* HgMg$_{3}$S$_{3}$Se (space group Amm2): PET-OMat-S (machine-learned potential) (remark: without LO-TO splitting) highest phonon wavenumber at q = 0 (without LO–TO splitting) 326 1/cm
* Rb2Sb2SSe3 (space group P1): MACE-MPA-0 (machine-learned potential) (remark: without LO-TO splitting) highest phonon wavenumber at q = 0 (without LO–TO splitting) 310 1/cm
* CrCu5 (space group Cmmm): MACE-MPA-0 (machine-learned potential) (remark: without LO-TO splitting) highest phonon wavenumber at q = 0 (without LO–TO splitting) 238 1/cm
* intermetallic CaAuZn$_{2}$Ga (space group I4mm): PET-OMat-S (machine-learned potential) (remark: without LO-TO splitting) highest phonon wavenumber at q = 0 (without LO–TO splitting) 194 1/cm
* barium calcium tantalum oxide BaCaTa$_{2}$O$_{6}$ (space group P4/mmm): MACE-MPA-0 (machine-learned potential) (remark: without LO-TO splitting) highest phonon wavenumber at q = 0 (without LO–TO splitting) 636 1/cm
* hcp Cu: MACE-MPA-0 (machine-learned potential) (remark: without LO-TO splitting) highest phonon wavenumber at q = 0 (without LO–TO splitting) 236 1/cm
* NbAgGe2 (space group P4/nmm): HSE03 (remark: without LO-TO splitting) highest phonon wavenumber at q = 0 (without LO–TO splitting) 255 1/cm
* Sn$_{7}$SSe$_{5}$Te (space group R3m): PET-OMat-S (machine-learned potential) (remark: without LO-TO splitting) highest phonon wavenumber at q = 0 (without LO–TO splitting) 192 1/cm
* CuMn2InTe4 (space group I-42m): SevenNet-0 (machine-learned potential) (remark: without LO-TO splitting) highest phonon wavenumber at q = 0 (without LO–TO splitting) 170 1/cm
* TiNb$_{3}$C$_{2}$Ge$_{2}$ (space group P3m1): HSE06 hybrid DFT (remark: without LO-TO splitting) highest phonon wavenumber at q = 0 (without LO–TO splitting) 654 1/cm
* Au$_{2}$Rh$_{2}$Ba$_{4}$CN (space group I4/mmm): DFT (PBEsol) (remark: without LO-TO splitting) highest phonon wavenumber at q = 0 (without LO–TO splitting) 832 1/cm
* molybdenum manganese gallium carbide Mo$_{3}$MnGa$_{2}$C$_{2}$ (space group P3m1): PET-OMat-S (machine-learned potential) (remark: without LO-TO splitting) highest phonon wavenumber at q = 0 (without LO–TO splitting) 592 1/cm
* lanthanum palladium gallium silicide La$_{2}$Pd$_{4}$Ga$_{3}$Si (space group P$\bar{4}$m2): SevenNet-0 (machine-learned potential) (remark: without LO-TO splitting) highest phonon wavenumber at q = 0 (without LO–TO splitting) 236 1/cm
* intermetallic La$_{4}$Zn$_{4}$InSn$_{3}$ (space group Pm): PET-OMat-S (machine-learned potential) (remark: without LO-TO splitting) highest phonon wavenumber at q = 0 (without LO–TO splitting) 170 1/cm
* Al$_{3}$Ga$_{4}$P$_{2}$As$_{5}$ (space group R3m): PET-OMAD-S (machine-learned potential) (remark: without LO-TO splitting) highest phonon wavenumber at q = 0 (without LO–TO splitting) 439 1/cm
* wolframite-type TaInO$_{4}$, -2% [100] uniaxial strain: DFT (PBEsol) (remark: without LO-TO splitting) highest phonon wavenumber at q = 0 (without LO–TO splitting) 810 1/cm; vs observed: unstrained TaInO4 (P2/c): highest zone-centre phonon 829 cm⁻¹ (powder, Raman scattering)
* aluminum antimonide AlSb (space group Cmcm): SG4 (remark: without LO-TO splitting) highest phonon wavenumber at q = 0 (without LO–TO splitting) 249 1/cm; vs observed: AlSb (F-43m): highest zone-centre phonon 319 cm⁻¹ (infrared reststrahlen reflectivity)
* CsAuBr₂ (space group P4/nmm): r2SCAN meta-GGA (remark: without LO-TO splitting) highest phonon wavenumber at q = 0 (without LO–TO splitting) 167 1/cm
* HfGeO$_{4}$ (space group Cmmm): MACE-MPA-0 (machine-learned potential) (remark: without LO-TO splitting) highest phonon wavenumber at q = 0 (without LO–TO splitting) 763 1/cm
* C$_{8}$H$_{8}$BrNO$_{2}$ (space group P2$_{1}$), at 1 GPa: rVV10 (remark: without LO-TO splitting) highest phonon wavenumber at q = 0 (without LO–TO splitting) 3496 1/cm
* C$_{8}$H$_{7}$BrO$_{2}$ (space group P$\bar{1}$), at 4 GPa: r2SCAN+D3(BJ) (remark: without LO-TO splitting) highest phonon wavenumber at q = 0 (without LO–TO splitting) 3246 1/cm
* cubic Laves phase Pt$_{2}$Ca: DFT (PBEsol) (remark: without LO-TO splitting) highest phonon wavenumber at q = 0 (without LO–TO splitting) 227 1/cm
* MnNiAl2 (space group P4/mmm): HSE12 (remark: doubtful; without LO-TO splitting) highest phonon wavenumber at q = 0 (without LO–TO splitting) 317 1/cm
* AlIn$_{2}$B$_{2}$N$_{5}$ (space group R3m): PET-OMat-S (machine-learned potential) (remark: without LO-TO splitting) highest phonon wavenumber at q = 0 (without LO–TO splitting) 1214 1/cm